Calculated properties

ordered Ge0.5Si0.5O2(001) surface [#14], 4.7 Å slab by HSE06@PBE → computed smallest direct gap 6.266 eV
ordered Hf0.25Zr0.75O2 [#71] by B3LYP → computed smallest direct gap 5.553 eV
vacancy-ordered double perovskite cesium hexabromostannate(111) surface, 6.2 Å slab by HSE06@PBE → computed smallest direct gap 2.928 eV
rock-salt potassium hydride(110) surface, 15.9 Å slab by LAK → computed smallest direct gap 3.558 eV
Ge1 S1 Se5 Sn2 [#8], 2D form, layer count 1 by HSE06@PBE → computed smallest direct gap 1.196 eV
1T-SnSSe, 2D form, 3L by HSE06@PBE → computed smallest direct gap 1.686 eV
ordered Sn0.5Si0.5O2, (010)-cut slab, ~9 Å slab cut parallel to the {100} planes of the tetragonal parent structure by HSE06 → computed smallest direct gap 3.761 eV
r-boron nitride [#160], 2D form, layer count 1 by PBE0@PBE → computed smallest direct gap 6.866 eV [experimental value: BN (hexagonal (h-BN), P63/mmc): smallest direct gap = 6.4 eV (film, 300 K, photocurrent spectroscopy)]
ordered GaTe0.5Se0.5 [#164], 2D form, 3L by HSE06@PBE → computed smallest direct gap 1.334 eV [experimental value: GaTe0.5Se0.5 (alloy, monoclinic, C2/m): band gap = 1.8 eV (nanostructure, photoluminescence)]
wurtzite ZnSe [P63mc] by rev-vdW-DF2 → computed smallest direct gap 1.287 eV [experimental value: band gap = 2.8 eV (wurtzite, 300 K, direct)]
Mg2Cl3Br [P-6m2], (11-20) surface, 8.6 Å film by LDA → computed smallest direct gap 2.733 eV
Ba1 C1 Cl1 N1 S1(010) surface [#11], 7.0 Å slab by HSE06@PBE → computed smallest direct gap 5.088 eV